Calculated properties

Q: What does HSE06 give for SrMnP in P4/nmm (at 3 GPa) (remark: doubtful: the cell isn't fully relaxed)?
A: The computed bandgap is 0.0 eV.

Q: What does TASK give for ZnCN2 in R-3m, rhombohedral?
A: The computed bandgap is 3.1 eV.
Measurements on ZnCN2 (I-42d) find a band gap of 4.32 eV (indirect gap).

Task: estimate the TASK result for CsTaAs2O8 in C2/m, monoclinic (under biaxial strain of +0.5% in the (010) plane).
Answer: computed bandgap 4.5 eV

Q: What does WC give for BaSrIn4O8 in P-31m?
A: The computed bandgap is 1.1 eV.

Q: What does PBEsol give for ordered Cd0.4Zn0.6S0.8Te0.2 in R3m, rhombohedral?
A: The computed bandgap is 0.0 eV.

Task: estimate the PBEsol+SOC result for AgCu2VSe4 in P-42m, tetragonal.
Answer: computed bandgap 0.6 eV

Task: estimate the HSE06 result for NiTa2Br12 in P-1, triclinic.
Answer: computed bandgap 2.5 eV

Q: What does HLE17 give for CaNiSn in P4/nmm, tetragonal (-1% [001] uniaxial strain)?
A: The computed bandgap is 0.0 eV.

Q: What does mBEEF give for Nb3W2Mo3 in Immm, orthorhombic?
A: The computed bandgap is 0.0 eV.

Task: estimate the PBEsol result for rocksalt BaS in Fm-3m, cubic.
Answer: computed bandgap 2.0 eV
In the lab, it shows a band gap of 3.78 eV.

Q: What does PBEsol give for ordered GeTe0.5S1.5 in C2, monoclinic (+1% uniaxial deformation along [010], cell otherwise fixed)?
A: The computed bandgap is 1.3 eV.

Q: What does HSE06 give for Hf3Fe4Al in R-3m?
A: The computed bandgap is 0.0 eV.

Q: What does r2SCANh give for AgGaP2Se6 in P-31c (+1% biaxial strain in the (0001) plane, other dimensions held)?
A: The computed bandgap is 1.4 eV.
When unstrained AgGaP2Se6 (β, trigonal) is measured, the band gap is 1.91 eV.

Task: estimate the HISS+SOC result for NiPtBi3 in P21/m, monoclinic (pressure: 4 GPa).
Answer: computed bandgap 0.0 eV

Q: What does HISS give for PtCo4Ni3 in Pmm2, orthorhombic (under biaxial strain of +2% in the (010) plane)?
A: The computed bandgap is 0.0 eV.

Q: What does HSE06 give for BiInSe2 in R-3m (remark: doubtful: the k-points may have missed a band edge, or a crossing of bands)?
A: The computed bandgap is 0.2 eV.

Task: estimate the HISS result for HfZr2Ni4Ge4 in Immm.
Answer: computed bandgap 0.0 eV

Q: What does HSE06 give for InAu3O6 in P-1?
A: The computed bandgap is 2.5 eV.

Q: What does optPBE-vdW give for TaV2Nb2Si10 in I4/mmm, tetragonal?
A: The computed bandgap is 0.0 eV.

Q: What does HSE06 give for AcCuTeO6 in P312, trigonal?
A: The computed bandgap is 2.5 eV.

Task: estimate the HSE06@PBE result for ordered Sn0.25Ge0.75O2 in C2/m, monoclinic (-1% [100] uniaxial strain).
Answer: computed bandgap 3.2 eV

Task: estimate the HSE06 result for SnSe in P21/m.
Answer: computed bandgap 0.9 eV
When SnSe (B29, Pnma) is measured, the band gap is 0.88 eV.

Q: What does evGW@r2SCAN give for TlGaF6 in R-3, rhombohedral?
A: The computed bandgap is 7.4 eV.

Q: What does WC give for 2H-CuAlO2 in P63/mmc, hexagonal (+4.5% [1-100]/[0001] shear strain)?
A: The computed bandgap is 1.9 eV.